Calculated properties

MACE-MPA-0 (machine-learned potential) gives AuSbO2 (space group P63/mmc) a ΔH_f of -0.74 eV/atom.
HSE06 predicts that NaMnPO5 (space group P-1) has a calculated E_gap of 2.44 eV.
GAM predicts that Eu2H3Cl (space group P-3m1) has a maximum site-projected spin moment of 6.762 μ_B.
PBEsol gives anti-rutile Ti2N a ΔH_f of -1.47 eV/atom. As measured, Ti2N (P42/mnm) has a formation enthalpy of -397.4 kJ/mol (handbook value quoted as experimental).